Simulation summary

α-SnS | HSE06 hybrid DFT | computed minimum vertical gap between the valence and conduction bands: 1.36 eV | computed fundamental gap including spin–orbit effects: 1.14 eV; vs measured: smallest direct gap 1.23 eV (20 K, photoreflectance), band gap 1.15 eV (orthorhombic layered, 80 K, optical absorption)
Sr2Ta2O7 (space group Cmcm) | HSE06 hybrid DFT | cell volume per atom: 14.0 Å³ per atom; vs measured: Sr2Ta2O7 (Cmc21): volume 13.84 Å³/atom (diffraction)
SrZr2N3(203) (space group No. 62) | r2SCAN meta-GGA | work function: 2.16 eV
CoCr2Se4 (space group No. 12) | r2SCAN+rVV10 | G: 44 GPa | Young's modulus (Y): 110 GPa